compound  symmetry  case  functional  atomic volume [Å³ per atom]  expt.
rhombohedral HgN₂Sn  R3m  [112̄0] axis strained uniaxially by -2.4%  revPBE  17.5  -
trigonal LiSbTe₂  P3̄m1  [0001] axis strained uniaxially by -3%  vdW-DF-cx  27.8  -
rhombohedral C₂ErZr  R3̄m  -  DFT-r2SCAN  14.1  -
rhombohedral AuGe₂NiZn₂  R3m  -  DFT-PBEsol  16.4  -
trigonal NbS₂Se₂Sn  P3m1  -  rev-vdW-DF2  22.0  -
cubic thallium monoselenide (TlSe)  Pm3̄m  -  PET-OMat-S (machine-learned potential)  26.7  TlSe (I4/mcm): volume 28.02 Å³/atom (diffraction)
tetragonal Ba₂Cu₃O₈Y  P4/mmm  (001) in-plane biaxial strain of -1%  DFT-PBEsol  12.0  -
HfNbC2  P4/mmm  -  DFT-PBE  11.9  -
hexagonal ordered W₀.₅Mo₀.₅S₂  P6̄m2  (0001) in-plane biaxial strain of +2.4%  PBE+D3(BJ)  18.0  -
orthorhombic MgO₄SiZn  Imma  (001) in-plane biaxial strain of -1.6%  MACE-MPA-0 (machine-learned potential)  10.0  -
hexagonal Ge₂Ru₆Si  P6̄  (0001) in-plane biaxial strain of +1%  DFT-PBEsol  14.0  -
monoclinic ordered SnPtS₃.₅Se₀.₅  Cm  -  r2SCAN+D3(BJ)  21.7  -